Computed values

Q: What does r2SCAN give for KSnAs (#186) (+2% equibiaxial strain in (10-10))?
A: The volume is 32.6 Å³ per atom.
In the lab, unstrained KSnAs (P63mc) shows a volume of 31.13 Å³/atom (diffraction).

Q: What does PBEsol give for Ag2HgGeSe4 (#31) (-1% equibiaxial strain in (001))?
A: The volume is 25.5 Å³ per atom.

Q: What does PBEsol give for Ta4RuAu (#123)?
A: The volume is 17.0 Å³ per atom.

Task: estimate the r2SCAN result for ordered CuI0.75Cl0.25 (#215).
Answer: volume 25.2 Å³ per atom

Task: estimate the SevenNet-0 (machine-learned potential) result for Ir4CoAl5 (P4/mmm).
Answer: volume 13.3 Å³ per atom

Q: What does SevenNet-0 (machine-learned potential) give for CaFeNiSi2 (#22)?
A: The volume is 15.3 Å³ per atom.

Task: estimate the SevenNet-l3i5 (machine-learned potential) result for CuCo (#51).
Answer: volume 11.5 Å³ per atom

Task: estimate the r²SCAN+rVV10 result for ordered Hf0.8Ti0.2Se1.6Te0.4 (#156).
Answer: volume 25.7 Å³ per atom